DFT results

Q: What does SevenNet-l3i5 (machine-learned potential) give for tetragonal AlScYLaO6 (space group I-4)?
A: The formation energy is -3.34 eV per atom.

Q: What does vdW-DF-cx give for rhombohedral Si2CGe (space group R3m) (remark: doubtful: it includes the strain energy of another functional's geometry)?
A: The formation energy is 0.35 eV per atom.

Q: What does MACE-MPA-0 (machine-learned potential) give for a sheet of As4S2OSe3?
A: The formation energy is -0.19 eV per atom.

Task: estimate the r2SCAN+D4 result for cubic ordered Na0.25Li0.75H (space group Pm-3m).
Answer: formation energy -0.39 eV per atom

Task: estimate the MS2 result for monoclinic ordered Al0.6Ga0.4P0.8Sb0.2 (space group Cm) (remark: doubtful: it includes the strain energy of another functional's geometry).
Answer: formation energy -0.49 eV per atom

Task: estimate the PET-MAD-S 1.6+D3(BJ) (machine-learned potential) result for zincblende InSb (space group F-43m).
Answer: formation energy -0.21 eV per atom
Experimentally, it has a formation enthalpy of -30.5 kJ/mol.

Q: What does GGA-PBEsol give for monoclinic AlInO3 (space group C2/m)?
A: The formation energy is -2.36 eV per atom.

Q: What does PBE+D3(BJ) give for orthorhombic Sb2SeSI2 (space group Pmn21) (remark: doubtful: it includes the strain energy of another functional's geometry)?
A: The formation energy is -0.49 eV per atom.

Q: What does PET-OMat-S (machine-learned potential) give for monoclinic Sc2YN3 (space group C2/m)?
A: The formation energy is -1.86 eV per atom.

Q: What does r2SCAN+D3(BJ) give for In5GaSe6 (space group Cm)?
A: The formation energy is -0.66 eV per atom.

Q: What does SevenNet-l3i5 (machine-learned potential) give for triclinic ordered Sn0.75Ge0.25S1.25Se0.75 (space group P1)?
A: The formation energy is -0.30 eV per atom.

Q: What does LAK give for cubic PdSe2 (remark: doubtful: it includes the strain energy of another functional's geometry)?
A: The formation energy is -0.19 eV per atom.

Task: estimate the GGA-PBEsol result for rhombohedral AlGaO3 (space group R32).
Answer: formation energy -2.54 eV per atom

Q: What does r2SCAN+D3(BJ) give for monoclinic ordered NbMo0.5W0.5S2Se2 (space group Pm)?
A: The formation energy is -0.98 eV per atom.

Task: estimate the GGA-PBE result for spinel AlCo2O4.
Answer: formation energy -1.52 eV per atom

Task: estimate the GGA-PBE result for MgCdAl3InS8 (space group R3m).
Answer: formation energy -0.96 eV per atom